r2SCAN meta-GGA run on Fe2Mn0.75V0.25Al in #139, statistically disordered mixed crystal (remark: The cell didn't keep the structure that is given, since it was strained by 11%, so its values are those of a distorted form) finished: volume = 12.6 Å³/atom
r²SCAN+rVV10 run on BiSeBr in #186 finished: volume = 31.6 Å³/atom
r²SCAN+rVV10 run on Sn2P2S6 in #12 finished: volume = 25.5 Å³/atom [observed: Sn2P2S6 (P21/c): volume = 22.66 Å³/atom (diffraction)]
r²SCAN+rVV10 run on TiSe2 in #186 finished: volume = 22.4 Å³/atom [observed: TiSe2 (P-3m1): volume = 21.60 Å³/atom (diffraction)]
r²SCAN+rVV10 run on GaxRu1−xSb (x = 0.933) in #216, statistically disordered mixed crystal finished: volume = 28.2 Å³/atom
r2SCAN meta-GGA run on Cd0.25Zn0.75GeP2 in I-42d, random alloy finished: volume = 20.5 Å³/atom
r2SCAN meta-GGA run on (TaxV1−x)2GaC (x = 0.75) in #194, statistically disordered mixed crystal finished: volume = 13.6 Å³/atom
r2SCAN meta-GGA run on Y0.5Dy1.5O3 in Ia-3, random alloy finished: volume = 14.9 Å³/atom
r2SCAN meta-GGA run on FeCoP in Pnma finished: volume = 10.8 Å³/atom
r²SCAN+rVV10 run on Na2PaBr6 in #136 finished: volume = 33.0 Å³/atom
r2SCAN meta-GGA run on CuCo(PO4)2 in P21/m finished: volume = 11.8 Å³/atom
r2SCAN meta-GGA run on AgGaxAl1−xO2 (x = 0.233) in #166, statistically disordered mixed crystal finished: volume = 11.2 Å³/atom
r²SCAN+rVV10 run on CrTiTe4 in C2/m finished: volume = 26.8 Å³/atom
r²SCAN+rVV10 run on CdxMg1−xGeAs2 (x = 0.25) in #122, statistically disordered mixed crystal finished: volume = 24.5 Å³/atom
r2SCAN meta-GGA run on CoNbO4 in #12 finished: volume = 11.7 Å³/atom [observed: volume = 11.76 Å³/atom (diffraction)]
r2SCAN meta-GGA run on shandite-type Ni3Tl2S2 finished: volume = 17.2 Å³/atom
r2SCAN meta-GGA run on La(RhxCo1−x)2Ge2 (x = 0.75) in #139, statistically disordered mixed crystal finished: volume = 18.4 Å³/atom
r²SCAN+U+rVV10 run on YFeF6 in C2/m finished: volume = 13.0 Å³/atom
r²SCAN+U run on Ni(TaxSb1−x)2O6 (x = 0.25) in #136, statistically disordered mixed crystal finished: volume = 11.2 Å³/atom
r2SCAN meta-GGA run on Sc4Se3S2 in #12 finished: volume = 21.5 Å³/atom
r2SCAN meta-GGA run on MnxSc1−xNi (x = 0.733) in #221, statistically disordered mixed crystal finished: volume = 13.2 Å³/atom
r²SCAN+rVV10 run on Sb8Se3S9 in #2 finished: volume = 25.4 Å³/atom
r2SCAN meta-GGA run on CuxAg1−xGaS2 (x = 0.375) in #122, statistically disordered mixed crystal finished: volume = 20.4 Å³/atom
r²SCAN+rVV10 run on CdS2O6F2 in #147 finished: volume = 14.3 Å³/atom